Simulation summary

Within PBE, a (100)-oriented AsFeSb surface (Pmn2₁) (4.5 Å thick film) (remark: doubtful) is found to have a workfunction of 4.39 eV.
Within rev-vdW-DF2, a sheet of Fe₂SeTe (P4mm) (4 monolayers) (remark: doubtful) is found to have a workfunction of 4.42 eV.
The (100) surface plane of nickel palladium silicide NiPdSi₂ (P2₁) (13.5 Å thick film) was studied in r2SCAN, where its workfunction equals 4.87 eV.
a (100)-oriented MnP-type IrSi surface (Pnma) (5.6 Å thick film) was studied in r2SCAN, where its workfunction equals 5.23 eV. When IrSi (Pnma) is measured, the work function is 5.08 eV (photoemission in UHV).